We ran revPBE on rock-salt ZnO [Fm-3m] and found that its calculated energy gap is 1.07 eV. When ZnO (phase not stated) is measured, the band gap is 3.37 eV (direct, bulk, approximate). We ran LDA on B1 N1 [#187] (+2.25% shear strain between [1-100] and [0001]) and found that its calculated energy gap is 4.18 eV. Experimentally, unstrained B1 N1 (P-6m2) has an optical gap of 6.04 eV (deep-UV cryogenic micro-photoluminescence of the exciton). We ran B3LYP on Ba2ZrTiO6 [P4mm] (on the lattice of Pb2ZrTiO6) and found that its calculated energy gap is 4.31 eV. In experiments on unstrained Ba2ZrTiO6 (alloy, Pm-3m), the band gap is 3.3 eV (diffuse reflectance). When 4H-SnSe2 is calculated with PBE+D3(BJ), the calculated energy gap is 0.17 eV. In the lab, SnSe2 (P-3m1) shows a band gap of 1.02 eV. When CdMg3S3Te [P3m1] is calculated with HSE06@PBE, the calculated energy gap is 1.74 eV. We ran WC on Ga2 In1 O6 Y1 [#146] and found that its calculated energy gap is 2.34 eV. When ordered Cd0.5Hg0.5Te [#156] (at 1 GPa) is calculated with HSE06, the calculated energy gap is 0.44 eV. We ran PBE on C1 O1 Pb1 V1 [#156] (+0.75% shear strain between [1-100] and [0001]) and found that its calculated energy gap is 0.00 eV. We ran PBE on galena (PbS) [#225] and found that its calculated energy gap is 0.31 eV. Experimentally, it has a band gap of 0.42 eV (300 K). We ran GW (G0W0 from PBE) on Ga1 P1 Se4 [#82] (-3.6% biaxial strain in the (001) plane) and found that its calculated energy gap is 2.41 eV. When Mo1 Nb1 Se4 [#187] (+1.6% biaxial strain in the (0001) plane) is calculated with PBE+D3(BJ), the calculated energy gap is 0.00 eV. We ran PBE0@PBE on β-Si3N4 (-0.5% uniaxial strain along [0001]) and found that its calculated energy gap is 6.53 eV. As measured, unstrained Si3N4 (amorphous) has a band gap of 5.0 eV (stoichiometric).